First-principles data

[r2SCAN with spin-orbit coupling, by independent particles and with the shift to HSE06's gap, at long wavelengths] LiBaF3 in Pm-3m, single point on the r2SCAN geometry: refractive index n = 1.56, optical birefringence = 0.000; vs experiment: refractive index 1.544 (powder, at 589 nm, grain immersion)
[r2SCAN+rVV10 with independent particles and G0W0's gap, at 589 nm] NaCl-type SrS, based on the r²SCAN-rVV10 crystal structure: refractive index n = 2.03, optical birefringence = 0.000; vs experiment: refractive index 2.11 (at 590 nm)
[PBE0] perovskite RbMnF3 in Pm-3m (remark: of the electrons alone, at long wavelengths): refractive index n = 1.50, optical birefringence = 0.000; vs experiment: refractive index 1.478 (at 589 nm)
[HSE] LiGdF4 in I41/a (remark: of the electrons alone, at long wavelengths): refractive index n = 1.49, optical birefringence = 0.0338
[r²SCAN] wurtzite CdS in P63mc (remark: of the electrons alone, at long wavelengths): refractive index n = 2.32, optical birefringence = 0.0149; vs experiment: refractive index 2.506 (greenockite, at 589 nm), size of the birefringence 0.03 (single crystal)
[HSEsol] zinc-blende GaP in F-43m (remark: of the electrons alone, at long wavelengths): refractive index n = 3.00, optical birefringence = 0.000; vs experiment: refractive index 3.2 (sphalerite)
[r2SCANh] tetragonal spinel LiZnNbO4 (remark: of the electrons alone, at long wavelengths): refractive index n = 2.00, optical birefringence = 0.0377
[HSE] mullite-type BiMn2O5, r2SCAN+D3 geometry (remark: on the structure from r²SCAN+D3, of the electrons alone, at long wavelengths): refractive index n = 2.52, optical birefringence = 0.260
[B3LYP] chalcopyrite ZnSiAs2 (remark: of the electrons alone, at long wavelengths): refractive index n = 3.25, optical birefringence = 0.0299; vs experiment: refractive index 3.1 (experimental value quoted from a compilation)
[r²SCAN] zinc-blende InP in F-43m (remark: of the electrons alone, at long wavelengths): refractive index n = 3.12, optical birefringence = 0.000; vs experiment: refractive index 3.45 (zincblende, 298 K)
[PBE+D3] melilite-type Ca2MgSi2O7 (remark: of the electrons alone, at long wavelengths): refractive index n = 1.71, optical birefringence = 0.0111; vs experiment: refractive index 1.633 (akermanite, at 589 nm), size of the birefringence 0.006 (åkermanite)
[r²SCAN] Be2(BO3)(OH) in Pbca, on the r2SCAN+D4 structure (remark: of the electrons alone, at long wavelengths): refractive index n = 1.60, optical birefringence = 0.0742; vs experiment: refractive index 1.591 (hambergite, at 589 nm, single tabulated index), size of the birefringence 0.072 (hambergite, single crystal, at 589 nm)